Ag3Pd2Sr2 [C2/m] | r2SCAN | interband ε2 at 0.5 eV: 57 | interband ε2 at 0.75 eV: 40 | interband ε2 at 1 eV: 24 | interband ε2 at 1.25 eV: 17 | interband ε2 at 1.5 eV: 12 | interband ε2 at 2 eV: 10
Al2AgMg8 [Immm] | r2SCAN | EFG Vzz (Ag): -2.21 ×10²¹ V/m² | EFG asymmetry parameter η at the Ag site: 0.57 | EFG Vzz (Al): 0.61 ×10²¹ V/m² | EFG asymmetry parameter η at the Al site: 0.99 | Al quadrupolar coupling magnitude: 2.17 MHz | highest ν_NQR(Al): 0.576 MHz
Bi2Se2S [R3m] | r2SCAN+rVV10 | electron effective mass in the ab plane: 0.15 m0 | conduction-band effective mass along c: 2.1 m0
Zn2CuBa [R-3m] | r2SCAN | Cu quadrupolar coupling magnitude: 17.4 MHz | highest ν_NQR(Cu): 8.71 MHz | EFG Vzz (Zn): 8.03 ×10²¹ V/m² | EFG asymmetry parameter η at the Zn site: 0.00 | Zn quadrupolar coupling magnitude: 23.7 MHz | highest ν_NQR(Zn): 7.11 MHz
FeSr2O4 [P21/c] | HSE06 | size of the largest magnetic moment inside any iron atomic sphere: 2.98 μ_B | size of the largest magnetic moment inside any oxygen atomic sphere: 0.15 μ_B [expt.: FeSr2O4 (I4/mmm): ordered moment 3.5 μB (for Fe, the largest in a cycloid that falls to 1.9 μB, at 1.8 K, by neutron diffraction, on a powder)]
LaAuGa3 [Cmcm] | r2SCAN | CIELAB lightness L*: 80 | CIE a*: 1 | yellowness (b*): 2 | C* value in CIELAB color space: 3
KIr4O8 [I4/m] | r2SCAN | electronic density of states at the Fermi level N(EF): 0.31 per eV per atom
Al3Au2AgY2Ca [Amm2] | r2SCAN | Ca 3d projected DOS at the Fermi level (states/eV per Ca atom): 0.42 | Y 4d projected DOS at the Fermi level (states/eV per Y atom): 0.86 | Ag 4d projected DOS at the Fermi level (states/eV per Ag atom): 0.055 | Au 5d projected DOS at the Fermi level (states/eV per Au atom): 0.084 | Al 3p projected DOS at the Fermi level (states/eV per Al atom): 0.47